With r²SCAN, we obtain for a Pt substitutional on vanadium (Pt_V) in high-pressure δ-vanadia (Pt doping level: 12.5%) a lattice parameter a of 12.05 angstrom, a length of lattice vector b of 4.644 angstrom, a lattice parameter c of 5.278 angstrom, an average distance from the dopant site to its 3 nearest neighbors of 1.941 angstrom and a change in average atomic volume of 0.912 %.

Calculations on BeTl₂SiTe₄ (1 0 0) in I4̄2m (8.3 Å thick) with MS0 yield an ionisation energy of 5.55 eV.

Calculations on a neutral Sn vacancy (site 7 of 7) in Sn7Ge9 in P3m1 (48-atom cell, Ge-rich) with PBEsol (remark: doubtful) yield a formation energy E_f of 1.64 eV.

Calculations on Ba₃MgGe₂ in Ibam with HSE06 yield a calculated energy band gap of 0.47 eV.

With HISS+SOC, we obtain for 3R-copper(I) gallium oxide a calculated minimum direct energy gap of 4.826 eV. Measurements on CuGaO2 (Pna21) find an optical gap of 1.47 eV (at an unstated temperature, by diffuse reflectance, on a powder).

With MACE-MPA-0 (machine-learned potential), we obtain for TaNbV₂Ni₁₂ in Fmm2 an incompressibility of 208 GPa.

Calculations on a W substitutional on Ti (W_Ti) in ZrTi₄ in C2/m (1 of 24 replaced) with r2SCAN+SOC yield a N(E) within ~0.4 eV of E_F of 1.445 states/eV per atom.

Calculations on RuRhCoAl (112̄0) in P3m1 (8.2 Å thick) with r²SCAN yield a net spin moment of 0.86 μB/atom.

Calculations on AuAl in Pnma with LDA (VWN) yield a N(E) within ~0.4 eV of E_F of 0.240 states/eV per atom.

Calculations on CrB-type yttrium monosilicide in Cmcm with WC yield a N(E) within ~0.4 eV of E_F of 0.556 states/eV per atom.

With BEEF-vdW, we obtain for Ir substituting for Co (6-fold site) in NbCoCu in Amm2 (1 in 12) a N(E) within ~0.4 eV of E_F of 1.258 states/eV per atom, a spin polarization ratio near the Fermi energy of -7.39 %, a total spin magnetic moment of the cell of 13.37 μB and a largest local spin magnetic moment μ_spin of 1.225 μB.

With SevenNet-l3i5 (machine-learned potential), we obtain for substitutional Mn (Mn_Cr) in bcc elemental chromium (1 of 32 replaced) a substitutional energy of -0.17 eV.